Simulation summary

DFT-LDA predicts that the (100) B11 TiAg surface (P4/nmm, tetragonal) (film thickness 7.2 Å) (remark: doubtful) has a density of states within about 0.2 eV of the Fermi level of 0.938 states/eV per atom.

DFT (PBEsol) gives the (100) BaNbMnAs2 surface (I-4m2, tetragonal) (film thickness 4.0 Å) a work function of 4.03 eV.

DFT (PBE) predicts that CdInGaSe4 (I-4, tetragonal) has a bulk modulus of 28 GPa.

DFT (PBE) predicts that ordered Hf0.5Zr0.5O2 (I4_1/a, tetragonal) has a lattice constant a of 5.099 Å and a lattice constant c of 10.51 Å.

DFT-LDA gives the (110) zinc-blende GaP surface (film thickness 11.7 Å) an ionization energy of 5.42 eV. Experimentally, it has an ionisation energy of 6.01 eV ((110) face).

GFN1-xTB (tight binding) gives In4AsP2Sb (P-42m, tetragonal) a volume of 28.7 Å³ per atom.

DFT (PBEsol) gives the (11-20) FePt surface (R-3m, rhombohedral) (film thickness 8.1 Å) a work function of 4.85 eV.

DFT (PBEsol) gives the (100) surface of orthorhombic MgSiN2 (Pna21) (13.2 Å film) a mean distance to the nearest neighbour of 1.791 Å, a distance between the film's outermost nuclei of 11.63 Å and a shortest distance between two atoms of 1.646 Å.

r2SCAN meta-GGA predicts that a two-dimensional (2D) nanosheet of Pt3SeS5 (remark: doubtful: it includes the strain energy of another functional's geometry) has an energy of mixing from PtSe2 and PtS2 as such sheets of 3.837 meV/atom.

r2SCAN+SOC gives Y substituting for Na in NaTh3 (Pm-3m) (1 in 8) (remark: doubtful: it includes the strain energy of another functional's geometry) a substitution energy of -1.49 eV.

PET-OMat-S (machine-learned potential) predicts that the (110) surface of Ni (Fm-3m) (8.6 Å film) has a surface energy of 2.45 J/m². When Ni (Fm-3m) is measured, the mean surface energy is 2.28 J/m².

DFT (PBEsol) gives SrZrO2 (R3m, rhombohedral) a shear modulus (Hill average) of 35.19 GPa, a Young's modulus (Hill average) of 91.40 GPa, an elastic constant C11 of 174.6 GPa, an elastic constant C12 of 94.51 GPa and an elastic constant C13 of 24.75 GPa.